Simulation summary

SOGGA gives a (11-20) film of SrSn2Ge2 (about 10 Å thick (on the ordered crystal's own axes)) an electron work function of 3.8 eV.
HISS gives a film, in (11-20) orientation, of CaPtAl2 (thickness: approx. 9 Å, indexing: ordered cell, substitution: Mg for outermost Al) an average DOS within approximately ±0.2 eV of the Fermi level of 0.430 states/eV per atom.
PBEsol gives the neutral H interstitial in triclinic CaCu11Si [P-1, no. 2] (supercell size: 26 atoms) an average DOS within approximately ±0.4 eV of the Fermi level of 0.317 states/eV per atom.
r²SCAN+SOC predicts that hexagonal Ca5ZnPb3(10-10) [P63/mcm, no. 193] (film thickness 8.1 Å) has an average DOS within approximately ±0.2 eV of the Fermi level of 0.756 states/eV per atom.
r²SCAN+rVV10 gives a Te dopant on a Ge site in CaIrO3-type magnesium metagermanate (1 of 6 replaced) a substitutional energy of 4.7 eV.
mBEEF gives orthorhombic Cr3Fe2Ir4 [Immm, no. 71] (remark: not the ground state) an average DOS within approximately ±0.4 eV of the Fermi level of 0.989 states/eV per atom, a degree of spin polarisation around E_F of 9.24 % and a maximum site-projected spin moment of 2.934 μ_B.
HSE06 gives Ga substituting for Hg in MgHgZn2Te4 [I-4] (1 in 4) a theoretical electronic gap between occupied and empty levels of 0.000 eV.
HSE06 predicts that the (11-20) surface of MgCuP [P63mc] (5.9 Å film) (remark: doubtful: the cells may differ in a second way, such as a distortion that only some of them made, so their differences needn't come from the stated change) has an E_vac − E_VBM of 5.2 eV.
r2SCAN predicts that orthorhombic MoGe5N8 [Pmna, no. 53] (dopants on mutually distant sites) (remark: doubtful) has a pair interaction energy E_int (negative values indicate attraction) of -0.229 eV.
PET-MAD-S 1.6 (machine-learned potential) predicts that Ga substituting for Zn (site 1 of 2) in Cd4Zn2STe5 [P1] (1 in 6) has a substitutional energy of 0.6 eV.
HSE06 predicts that orthorhombic LaBiIn2O6 [Pmn21, no. 31] has a mixing energy relative to BiInO3 and LaInO3 in the Pnma structure of 5.471 meV per atom.
HSE06 predicts that monoclinic Li3Ba2TaN4(001) [C2/c, no. 15] (film thickness 9.6 Å) has a surface energy of 0.8 J/m².
r2SCAN predicts that a neutral B-on-Fe antisite in tetragonal Ti2FeRh5B2 [P4/mbm, no. 127] (supercell size: 40 atoms) has an average DOS within approximately ±0.4 eV of the Fermi level of 0.599 states/eV per atom, a degree of spin polarisation around E_F of -33.31 %, a net spin magnetization integrated over the cell of 9.679 μ_B and a maximum site-projected spin moment of 3.454 μ_B.
HSE06 gives monoclinic Sc3BiS6(010) [P21/m, no. 11] (film thickness 7.5 Å) an E_vac − E_VBM of 6.4 eV.
PET-OMat-S (machine-learned potential) gives tetragonal Ni4InSn6(001) [I-42m, no. 121] (film thickness 9.4 Å) a surface energy of 0.5 J/m².
SevenNet-l3i5+D3(BJ) (machine-learned potential) predicts that the neutral Cl vacancy in trigonal InSbCl6 [P312, no. 149] (24-atom supercell, elemental reference states) has an E_f of 1.8 eV.
HSE06 predicts that orthorhombic Ag2GeO3 (silver metagermanate) [Cmc21, no. 36] (remark: doubtful: it relaxed to a cell whose proportions differ from the given one's by over 8%) has a theoretical smallest valence-to-conduction band gap at the same k-point of 1.696 eV.
HSE06 predicts that triclinic Ta4AgAu [P1, no. 1] has a theoretical electronic band gap of 0.0 eV.
PBEsol predicts that a film, in (10-11) orientation, of Fe3AlGe (thickness: approx. 8 Å, indexing: ordered cell, substitution: Ga for outermost Al) has a mean distance to the closest neighbouring atom of 2.397 Å, a thickness d from the bottommost to the topmost atom of 7.513 Å and a substituent–host nearest-neighbor distance in the film of 2.468 Å.
PBEsol predicts that monoclinic InGaZnO4 (indium gallium zinc oxide) [Cm, no. 8] has an optical transition energy (median) of 8.038 eV.
HSE06 gives tetragonal Sr2MnO3F(100) [P4/nmm, no. 129] (film thickness 7.6 Å) (remark: not the ground state) a theoretical electronic band gap of 2.0 eV.
r2SCAN predicts that orthorhombic BeHg2Te3(100) [Cmc21, no. 36] (film thickness 19.6 Å) has a theoretical electronic band gap of 1.2 eV.
r²SCAN0 predicts that monoclinic CaMgSn2P4O16 [C2/m, no. 12] has a theoretical electronic band gap of 6.3 eV.
TM predicts that Zr substituting for Ta in Mg2TaN3 [C2/m] (1 in 6) (remark: doubtful: it includes the strain energy of another functional's geometry) has a substitutional energy of 0.6 eV.
LDA predicts that monoclinic CdC4N2H4Cl2(100) [C2/m, no. 12] (film thickness 5.8 Å) has an electron affinity (EA) of 4.2 eV.
MEAM (force field) predicts that rhombohedral CoCu(11-20) [R-3m, no. 166] (film thickness 6.2 Å) has a surface energy of 1.7 J/m².
PBEsol predicts that orthorhombic FeRuZn6 [Cmcm, no. 63] (remark: not the ground state) has an average DOS within approximately ±0.4 eV of the Fermi level of 0.371 states/eV per atom, a degree of spin polarisation around E_F of -26.52 %, a maximum site-projected spin moment of 1.991 μ_B and a mixing energy relative to RuZn3 and FeZn3 in the I4/mmm structure of -8.520 meV per atom.
PBEsol predicts that monoclinic IrNi2RuCu2 [C2/m, no. 12] has a volume of 12 Å³ per atom.
PBEsol gives orthorhombic FePd5(010) [Cmmm, no. 65] (film thickness 5.7 Å) an average DOS within approximately ±0.2 eV of the Fermi level of 1.069 states/eV per atom, a degree of spin polarisation around E_F of -19.89 % and a maximum site-projected spin moment of 3.368 μ_B.
HSE06 predicts that the neutral Ag vacancy in tetragonal AgCu2Cl4 [P-42m, no. 111] (supercell size: 28 atoms) has an average DOS within approximately ±0.4 eV of the Fermi level of 0.184 states/eV per atom, a degree of spin polarisation around E_F of -99.95 %, a net spin magnetization integrated over the cell of 5 μ_B and a maximum site-projected spin moment of 0.460 μ_B.
r2SCAN predicts that monoclinic ordered Cd0.5Hg0.5O [C2/m, no. 12] has a volume of 17 Å³ per atom. Experiment gives it a volume of 15.04 Å³/atom (diffraction).
PBEsol predicts that a film, in (100) orientation, of Pt3Ni (approx. thickness 8 Å, V instead of the outermost Ni) has an average DOS within approximately ±0.2 eV of the Fermi level of 1.256 states/eV per atom, a degree of spin polarisation around E_F of -4.62 % and a maximum site-projected spin moment of 0.123 μ_B.